Calculated properties

PET-OMAD-S (machine-learned potential) run on monoclinic TiNb4 (C2/m, no. 12), (100) slab, 13.4 Å thick film finished: surface energy σ = 2.3 J/m^2
r²SCAN run on CuFeSb (R3m) finished: N(E) within ~0.4 eV of EF = 0.445 states/eV per atom, spin polarization near the Fermi level = -16.98 %, largest local spin magnetic moment μ_spin = 3.063 μ_B; vs lab value: CuFeSb (P4/nmm): ordered moment 1.5 μB (for Fe, neutron powder diffraction)
PET-OMat-S (machine-learned potential) run on Mg2Cd2Hg4Te7Se (I4mm) finished: mean atomic volume = 28 Å^3/atom
r²SCAN run on RuRh2 (I4/mmm), (001) surface, 17.0 Å film finished: N(E) within ~0.2 eV of EF = 1.065 states/eV per atom
GGA-PBEsol run on Sr8Cd2In2SnSi3 (Fmm2) finished: mean atomic volume = 32 Å^3/atom
LDA run on monoclinic Cu2Al2S3Te (C2, no. 5), Sb_Te center, 1 out of 4 (remark: doubtful) finished: total spin moment per cell = 0.000 μ_B, largest local spin magnetic moment μ_spin = 0.000 μ_B
PET-OMAD-S (machine-learned potential) run on monoclinic Ga4Al4AsPSb6 (Cm, no. 8) finished: isotropic aggregate VP = 4.398 km s⁻¹, transverse elastic wave velocity in the polycrystal = 2.453 km s⁻¹, Debye temperature ΘD from the average sound velocity = 271.1 K
r²SCAN run on tetragonal BaScSi (P4/nmm, no. 129), (100) slab, 9.5 Å thick film finished: N(E) within ~0.2 eV of EF = 1.178 states/eV per atom
MS0 run on Ti3PdAl2 (Cmmm), In substituting for Pd, 1 in 6 finished: N(E) within ~0.4 eV of EF = 0.896 states/eV per atom
GGA-PBEsol run on V5B2P (I4/mcm), neutral H interstitial, 32-atom cell finished: N(E) within ~0.4 eV of EF = 0.381 states/eV per atom
r2SCAN+rVV10 run on Pb3SSe2 (P21/m), (010) surface, 8.5 Å film finished: CBM depth below vacuum = 3.4 eV
r²SCAN run on Co2NiCu3Al6 (P1), Li substituting for Cu (site 2 of 3), 1 in 9 finished: N(E) within ~0.4 eV of EF = 0.295 states/eV per atom, spin polarization near the Fermi level = -10.39 %, largest local spin magnetic moment μ_spin = 0.869 μ_B